* GaBNAs (P-6m2, #187), ε_biax = -1% in the (0001) plane: DFT (LDA) average volume per atom 15 Å3/atom
* gray tin (Sn), ε_biax = -1% in the (001) plane: DFT-PBEsol average volume per atom 34 Å3/atom; vs expt.: unstrained Sn (Fd-3m): volume = 34.19 Å³/atom (diffraction)
* NaCl-type SrSe: PET-OMat-S (machine-learned potential) average volume per atom 31 Å3/atom; vs expt.: volume = 30.23 Å³/atom (diffraction)
* Ag3OI (Pm-3m): MACE-MPA-0 (machine-learned potential) average volume per atom 20 Å3/atom
* antifluorite Li2Se, ε_biax = -1% in the (111) plane: MS2 average volume per atom 17 Å3/atom; vs expt.: unstrained Li2Se (Fm-3m): volume = 18.05 Å³/atom (diffraction)
* rock-salt SrO (Fm-3m), +1% biaxial strain in the (111) plane: PBEsol+D3 average volume per atom 17 Å3/atom; vs expt.: unstrained SrO (Fm-3m): volume = 17.19 Å³/atom (298 K, diffraction)
* MgCN2 (R-3m): PET-OMAD-S (machine-learned potential) average volume per atom 11 Å3/atom
* B2NAs (P-4m2, #115), ε_biax = +1% in the (001) plane: optB86b-vdW average volume per atom 10 Å3/atom
* MoRhAl2 (P4/mmm, #123): DFT-PBE average volume per atom 14 Å3/atom
* TiVC2 (P4/mmm): DFT-r2SCAN average volume per atom 9 Å3/atom
* ZnGeN2 (R-3m, #166), ε_biax = -0.5% in the (0001) plane: DFT-PBEsol average volume per atom 9 Å3/atom; vs expt.: unstrained ZnGeN2 (Pna21): volume = 11.40 Å³/atom (diffraction)
* GaInN2 (P3m1, #156): vdW-DF-cx average volume per atom 13 Å3/atom